crystal	symmetry	system	lab value	theory	result
Sn2WMo2S10	P1	neutral W-on-Mo antisite, 30-atom cell	-	r2SCAN	computed widest band gap in the vicinity of the Fermi level 0.411 eV; computed E_LUMO − E_HOMO 0.411 eV
calcite-type ferric borate	-	neutral v(O) center, calculated in a cell of 40 atoms	-	HSE06	computed widest band gap in the vicinity of the Fermi level 0.832 eV; computed E_LUMO − E_HOMO 0.379 eV; net spin magnetic moment per cell 0.000 Bohr magnetons; largest local magnetic moment (spin contribution) 4.235 Bohr magnetons
YScIn₂N₄	P2/m, #10	-	-	HSE06	computed widest band gap in the vicinity of the Fermi level 2.933 eV; computed E_LUMO − E_HOMO 2.933 eV
alpha-arsenic tritelluride	C2/m, #12	vanadium dopant on an As site (6-fold site), site fraction 1/12	undoped As2Te3 (C2/m): band gap = 0.43 eV	HSE06	computed widest band gap in the vicinity of the Fermi level 0.660 eV; computed E_LUMO − E_HOMO 0.660 eV; net spin magnetic moment per cell 2 Bohr magnetons; largest local magnetic moment (spin contribution) 2.091 Bohr magnetons